DFT results

Y2HfGa2 in P4/mbm, (100) surface, 14.5 Å film; HSE06; N(E) within ~0.2 eV of EF 0.763 states/eV per atom
Fe2Ru3CoAl6 in Amm2; r2SCAN; mean Ru–neighbor distance (8 nearest neighbors) 2.555 Å
Hg3S2Se4Zn3 in P3m1; r2SCAN; lattice parameter along the a axis 4.108 Å; unit-cell edge length c 20.44 Å
lanthanum cobalt oxide LaCoO3 in Pnma; r2SCAN; computed Eg (direct) 0.573 eV; vs experiment: LaCoO3 (rhombohedral distorted perovskite, R-3c): band gap 0.6 eV
Hf4CuZn intermetallic in P4/mcc; HSE06; N(E) within ~0.4 eV of EF 0.830 states/eV per atom
AgAu2Ca2In3Y in Amm2; MACE-MPA-0 (machine-learned potential); bulk modulus K 54 GPa
Cl2N3S2V in P-1, neutral nitrogen-site vacancy (next to 1 S and 1 V), supercell of 32 atoms; rVV10; M_tot per cell 1 μB; largest on-site spin moment 0.803 μB
(10-10)-oriented 2H delafossite AlCuO2 surface, thickness t = 12.3 Å; r2SCAN+D3(BJ); computed Eg (direct) 2.372 eV